When Ho2VO4(PO4) [I-4m2] is calculated with HSE (remark: 4f levels left out), the calculated band gap is 4.67 eV.

We ran HSE on CuPdAsSe$_2$ [No. 36] and found that its calculated band gap is 0.00 eV.

We ran r²SCAN+rVV10 on KLa$_5$Se$_8$ [No. 82] and found that its calculated band gap is 2.04 eV.

When Al$_4$SnBi$_2$Te [No. 121] is calculated with an optimally tuned hybrid with spin-orbit coupling, the calculated band gap is 0.71 eV.

We ran G0W0 with spin-orbit coupling on ZrSnO4 [Cmmm] and found that its calculated band gap is 4.41 eV.

In the lab, BiSiTe3 (R-3) shows a band gap of 0.25 eV (infrared absorption edge). We ran HSE on BiSiTe$_3$ [No. 148] and found that its calculated band gap is 1.24 eV.

We ran HSE on K$_2$AgVSe$_4$ [No. 70] and found that its calculated band gap is 1.92 eV.

We ran DD-r²SCANH with spin-orbit coupling on K$_4$Zr$_5$O$_{12}$ [No. 164] and found that its calculated band gap is 5.83 eV.